Simulation summary

1. chalcopyrite copper indium diselenide (I$\bar{4}$2d, No. 122): optB86b-vdW polycrystalline shear modulus G 20.3 GPa, isotropic Young's modulus 54.6 GPa, polycrystalline Poisson's ratio ν 0.343, C$_{11}$ 73.3 GPa, C$_{12}$ 49.8 GPa, C$_{13}$ 50.0 GPa [measured: shear modulus 21.81 GPa (polycrystal, 295 K, from pulse-echo speeds of sound), Young's modulus 58.94 GPa (polycrystal, 295 K, from pulse-echo speeds of sound), Poisson's ratio 0.35 (polycrystal, 295 K, from pulse-echo speeds of sound)]
2. Ti$_{2}$Na$_{2}$As$_{2}$O (I4/mmm, No. 139): r2SCANh (remark: in its own antiferromagnetic order) magnetic moment per atom 0.00 Bohr magnetons per atom